Q: What does PET-OMAD-S (machine-learned potential) give for tetragonal Pt2CoAl3 (space group P4/mmm) (+1.5% uniaxial strain along [110])?
A: The volume per atom is 13.3 Å3/atom.

Q: What does LDA give for Hg3Sb2I2 (space group P-1)?
A: The volume per atom is 30.5 Å3/atom.

Q: What does PBEsol give for monoclinic ScAlSe2O6F2 (space group Pm)?
A: The volume per atom is 13.0 Å3/atom.

Task: estimate the r²SCAN+SOC result for BaAuSn (space group P63/mmc) (+1.5% biaxial strain in the (11-20) plane).
Answer: volume per atom 32.4 Å3/atom

Q: What does PET-OMAD-S (machine-learned potential) give for Ti6CuTe2 (space group P-62m)?
A: The volume per atom is 17.1 Å3/atom.

Q: What does SCAN+rVV10 give for tetragonal GaAl5P6 (space group P-4m2)?
A: The volume per atom is 20.3 Å3/atom.

Q: What does HSE06 give for tetragonal BaZnGa2Al (space group I-4m2)?
A: The volume per atom is 22.4 Å3/atom.

Task: estimate the PBEsol result for tetragonal Ag2CuSn (space group P4/mmm).
Answer: volume per atom 16.8 Å3/atom

Q: What does r2SCAN give for tetragonal GaIn4N5 (space group I-4m2)?
A: The volume per atom is 14.7 Å3/atom.

Q: What does optB86b-vdW give for Bi2S3 (space group C2/m)?
A: The volume per atom is 26.0 Å3/atom.
Experimentally, Bi2S3 (Pnma) has a volume of 25.35 Å³/atom (diffraction).

Task: estimate the LDA result for trigonal Al6As5N (space group P31m).
Answer: volume per atom 19.7 Å3/atom

Task: estimate the MACE-MPA-0 (machine-learned potential) result for orthorhombic Sr2Ru4Si3Ge (space group Amm2) (at 5 GPa).
Answer: volume per atom 18.1 Å3/atom

Q: What does SevenNet-l3i5 (machine-learned potential) give for monoclinic KNa2PO3S (space group Cm)?
A: The volume per atom is 17.2 Å3/atom.

Task: estimate the r2SCAN result for Na4Au2PSb (space group Amm2).
Answer: volume per atom 23.6 Å3/atom

Q: What does HSE06 give for monoclinic SrGeNb2O8 (space group C2/m) (-3% biaxial strain in the (001) plane)?
A: The volume per atom is 14.7 Å3/atom.

Task: estimate the HSE06+D3(BJ) result for tetragonal Hg2BrI (space group P42cm).
Answer: volume per atom 31.7 Å3/atom

Q: What does PET-OMat-S (machine-learned potential) give for tetragonal SrPdAl3 (space group I4mm)?
A: The volume per atom is 21.2 Å3/atom.

Task: estimate the mBEEF result for cubic LiPd2H (space group Fd-3m).
Answer: volume per atom 14.7 Å3/atom

Task: estimate the HSEsol result for cubic MgYCo4 (space group F-43m).
Answer: volume per atom 14.6 Å3/atom

Q: What does SCAN give for monoclinic Mg2HfO4 (space group C2/m)?
A: The volume per atom is 12.5 Å3/atom.

Q: What does SOGGA give for tetragonal MgO (space group P42/mnm)?
A: The volume per atom is 12.4 Å3/atom.
In experiments on MgO (Fm-3m), the volume is 9.34 Å³/atom (diffraction).

Q: What does optPBE-vdW give for rhombohedral Ga2Sc3N5 (space group R3m)?
A: The volume per atom is 13.6 Å3/atom.

Task: estimate the r2SCAN result for Ba3Ca3BiSb2H3 (space group R32).
Answer: volume per atom 28.9 Å3/atom

Task: estimate the r²SCAN+SOC result for hexagonal LaNi3Cu2 (space group P6/mmm) (+2.4% biaxial strain in the (0001) plane).
Answer: volume per atom 14.9 Å3/atom

Task: estimate the HSE06 result for MnZn2CoSe4 (space group P-42m) (-0.75% uniaxial strain along [001]).
Answer: volume per atom 24.2 Å3/atom

Task: estimate the PET-MAD-S 1.6+D3(BJ) (machine-learned potential) result for cubic HfS2 (space group Fd-3m).
Answer: volume per atom 22.6 Å3/atom

Task: estimate the PET-OMAD-S (machine-learned potential) result for Sc2InAlN4 (space group R-3m) (-1.5% biaxial strain in the (0001) plane).
Answer: volume per atom 10.5 Å3/atom

Task: estimate the PET-OMat-S+D3(BJ) (machine-learned potential) result for tetragonal CsBaSb (space group P4/nmm).
Answer: volume per atom 52.8 Å3/atom

Q: What does rSCAN give for tetragonal Zr2RuSi2 (space group P4/mbm)?
A: The volume per atom is 16.6 Å3/atom.

Q: What does r2SCAN give for orthorhombic V6Mo3AlZn2 (space group Immm)?
A: The volume per atom is 14.0 Å3/atom.

Q: What does r²SCAN-L give for orthorhombic InGa2AlSb4 (space group Amm2)?
A: The volume per atom is 30.7 Å3/atom.

Q: What does r²SCAN+D3(BJ)-ATM give for rhombohedral In7As2P5 (space group R3m)?
A: The volume per atom is 26.2 Å3/atom.